First-principles data

Formula  Symmetry  System  Method  Remark  Result  measured
La2Ni3Ge  R-3m  -  HSE06  doubtful: it relaxed to a cell whose proportions differ from the given one's by over 8%  computed electronic band gap 0.0 eV  -
In₂GaAsBi₂  Cm  in the In₂GaAsSb₂ lattice  HSE06  -  near-Fermi-level density of states (DOS, window half-width ≈ 0.2 eV) 0.322 states/eV per atom  -
monoclinic Cu₂SiS₃  -  -  HSE06  -  computed electronic band gap 2.5 eV  band gap 2.56 eV (powder)
CaCo₂SiP  I4mm  -  PBEsol  -  atomic volume 14 Å³ per atom  -
La2Co2RhNi  C2/m  -  MACE-MPA-0 (machine-learned potential)  -  modulus of rigidity (Hill average) 24.04 GPa; aggregate Young's modulus Y (VRH) 66.91 GPa; maximum phonon frequency at Γ (simulation cell) 196.6 cm-1; formation energy referenced to the R-3m phases of La₂Rh₃Ni and La₂Co₃Ni -6.868 meV/atom; Voigt-Reuss-Hill Poisson ratio ν_VRH 0.392; isotropic aggregate V_P 3.878 km s⁻¹  -
Ba₂La₄SO₇  R3m  -  HSE06  doubtful: it includes the strain energy of another functional's geometry  formation energy referenced to the Fd-3m phases of BaLa₂O₄ and BaLa₂S₄ 29.39 meV/atom  -
In6P4SbAs  Cm  +1.5% biaxial strain in the (010) plane  r2SCAN  -  strain energy 4.536 meV/atom; average of the two in-plane principal stresses (tension taken as positive) 1.729 GPa  -
TaZrMo4  F-43m  on the lattice of HfZrMo4  HSE06  -  minimum optical phonon frequency ω_min at the Γ point (imaginary modes negative) 127.2 cm-1  -
RbRhTe₂  R-3m  -  PBEsol  doubtful  static k value 19  -
VCoGe  P6₃/mmc  (0001) biaxial strain, ε = -0.8%  r2SCAN  -  strain energy 2.182 meV/atom; average of the two in-plane principal stresses (tension taken as positive) -3.474 GPa  -
CdHgZn5S7  R3m  -  MACE-MPA-0+D3(BJ) (machine-learned potential)  -  modulus of rigidity (Hill average) 24.01 GPa; aggregate Young's modulus Y (VRH) 64.75 GPa; stiffness matrix element C11 109.3 GPa; stiffness matrix element C12 51.31 GPa; stiffness matrix element C13 47.04 GPa; stiffness matrix element C33 132.4 GPa  -
GaAlP2  R-3m  +3% biaxial strain in the (0001) plane, other dimensions held  GFN1-xTB (tight binding)  -  strain energy 13.68 meV/atom; average of the two in-plane principal stresses (tension taken as positive) 2.839 GPa  -
Au3Zn  P4/mmm  -  HSE12  -  bulk modulus B 135 GPa  -
Y₄OS₃  Cmmm  -  LDA  doubtful: the average over energy may be far from the value at the Fermi level itself, and can even change the other way  near-Fermi-level density of states (DOS, window half-width ≈ 0.2 eV) 0.357 states/eV per atom  -
MgScPtAu  F-43m  -  PET-OMAD-S (machine-learned potential)  -  bulk modulus B 116 GPa  -
In2Te  Cmcm  +2% biaxial strain in the (100) plane  r2SCAN+SOC  -  near-Fermi-level density of states (DOS, window half-width ≈ 0.2 eV) 0.345 states/eV per atom; strain energy 4.086 meV/atom; average of the two in-plane principal stresses (tension taken as positive) 1.022 GPa  -